DFT results

K₂ZnZrS₄ (space group P2/m); r2SCAN meta-GGA; volume: 22.8 Å³ per atom
MoCo3 (space group I4/mmm); EAM (force field); volume: 12.3 Å³ per atom; vs experiment: MoCo3 (P63/mmc): volume 11.69 Å³/atom (diffraction)
Pb₃ZrTi₂O₉ (space group P4mm); HSE06 hybrid DFT; volume: 13.8 Å³ per atom
ordered Sc₀.₅In₀.₅N (space group R3̄m), (0001)-plane biaxial strain: +1.5%; DFT (PBEsol); volume: 12.1 Å³ per atom
Sr2MgMoO6 (space group Fm-3m); r2SCAN+D3(BJ); volume: 12.2 Å³ per atom; vs experiment: Sr2MgMoO6 (P-1): volume 12.27 Å³/atom (diffraction)
Ti₄GaSi (space group I422); DFT (PBEsol); volume: 15.6 Å³ per atom
Sr₂CAs₂ClBr (space group Cm), uniaxial [010] strain of -1.5%; SevenNet-0+D3(BJ) (machine-learned potential) (remark: doubtful: it relaxed to a cell whose proportions differ from the given one's by over 8%); volume: 26.7 Å³ per atom
InGa₂P₃ (space group I4̄m2); GFN1-xTB (tight binding); volume: 23.4 Å³ per atom
EuLaZn₃In (space group P3m1); HSE03; volume: 25.9 Å³ per atom
CaTlI₃ (space group P2₁/m); DFT-LDA; volume: 37.6 Å³ per atom
Cu3Ga (space group I4/mmm); HSE12; volume: 12.6 Å³ per atom
sodium azide (space group C2/m); PET-OMat-S (machine-learned potential); volume: 15.1 Å³ per atom
HfPtS4 (space group P-3m1), +2% biaxial strain in the (0001) plane; HSE06+D3; volume: 21.2 Å³ per atom
RbCaSbI₆ (space group P312); r2SCAN+D4; volume: 47.1 Å³ per atom
Cd₆S₅Te (space group P3m1); PBEsol+U; volume: 26.3 Å³ per atom
Zr4P2Se3S (space group Pm), -2.25% uniaxial strain along [100]; HSE06+D3(BJ); volume: 20.3 Å³ per atom
Ba₂MgSb₂ (space group P3̄m1); vdW-DF-cx; volume: 38.8 Å³ per atom
Ta₂Al₃ (space group C2/m); r2SCAN meta-GGA; volume: 16.4 Å³ per atom
LaPtI (space group P-3m1); rev-vdW-DF2; volume: 33.1 Å³ per atom
Ta2CrRu (space group Fm-3m); r2SCAN meta-GGA; volume: 15.2 Å³ per atom
KSbS₂ (space group C2/c), uniaxial [010] strain of +1.5%; PET-MAD-S 1.6+D3(BJ) (machine-learned potential); volume: 28.8 Å³ per atom
In3BN2P2 (space group Pm); DFT (PBEsol); volume: 16.6 Å³ per atom
cadmium oxide (space group R3m); DFT-LDA; volume: 15.4 Å³ per atom; vs experiment: CdO (Fm-3m): volume 12.94 Å³/atom (diffraction)
NbMo3 (space group Immm); HSE03; volume: 16.0 Å³ per atom
Pb2Ge3C (space group Cm); DFT-LDA; volume: 23.7 Å³ per atom
ZrPt₂Ni (space group P4/mmm); optPBE-vdW; volume: 15.7 Å³ per atom
SrCuBi (space group I4₁md); HSE06 hybrid DFT; volume: 28.5 Å³ per atom
antiperovskite Sc₃InN (space group Pm3̄m), uniaxial [110] strain of -3.6%; OFR2; volume: 17.0 Å³ per atom; vs experiment: unstrained Sc3InN (Pm-3m): volume 17.60 Å³/atom (diffraction)
YScAl₂Ge₂ (space group Pm); N12; volume: 18.5 Å³ per atom
BaIrGe (space group P4/nmm), (001)-plane biaxial strain: -3%; DFT (PBEsol); volume: 27.1 Å³ per atom
ordered Sc₀.₆₂₅Al₀.₃₇₅N (space group P4mm); r2SCAN meta-GGA; volume: 10.4 Å³ per atom
ordered Sn₀.₁₂₅Si₀.₃₇₅Ge₀.₅ (space group P3m1); r2SCAN+SOC; volume: 23.1 Å³ per atom